Computed values

Within PET-MAD-S 1.6 (machine-learned potential), β-LiPb (space group Pm-3m, no. 221) is found to have a bulk modulus of 36 GPa.

Within B3PW91, zincblende cadmium monosulfide (-1% (110) biaxial strain) is found to have a calculated smallest direct gap of 2.327 eV. In experiments on unstrained CdS (cubic, F-43m), the band gap is 2.5 eV (298 K).

HgTiNSb (space group P3m1, no. 156) was studied in PET-MAD-S 1.6 (machine-learned potential) (remark: doubtful: it relaxed to a cell whose proportions differ from the given one's by over 8%), where its volume equals 23 Å³/atom.

Within WC, Ru6GeSn (space group R-3m, no. 166) is found to have a net magnetic moment of 0.3 μB/atom.

Within DFT (PBE), BeZnO2 (space group P3m1, no. 156) (under uniaxial strain of -1.5% in the [1-100] direction) is found to have a static dielectric constant of 10.

TaNb3As2P2 (space group Pmm2, no. 25) was studied in r2SCAN meta-GGA (remark: doubtful), where its density of states within about 0.2 eV of the Fermi level equals 0.103 states/eV per atom.

La2Sb (space group I4/mmm, no. 139) (+1.6% (001) biaxial strain) was studied in DFT-LDA, where its density of states within about 0.2 eV of the Fermi level equals 1.404 states/eV per atom.

Within MACE-MPA-0 (machine-learned potential), Ti4Ir7Co (space group C2/m, no. 12) is found to have a volume of 15 Å³/atom.

Within MACE-MPA-0 (machine-learned potential), SrLaZnTaO6 (space group F-43m) is found to have a volume of 13 Å³/atom.

Within vdW-DF-C09, rhombohedral tungsten(IV) sulfide is found to have a volume of 17 Å³/atom. Experimentally, WS2 (R3m) has a volume of 17.74 Å³/atom (diffraction).

MgS (magnesium monosulfide) (space group P6_3mc, no. 186) was studied in SevenNet-0 (machine-learned potential), where its formation energy equals -1.4 eV/atom. In the lab, MgS (Fm-3m) shows a formation enthalpy of -345 kJ/mol (298 K, thermochemical tables).

Within DFT (PBEsol), H4NF (space group P6_3mc, no. 186) (-1% (0001) biaxial strain) is found to have a calculated band gap of 6.5 eV.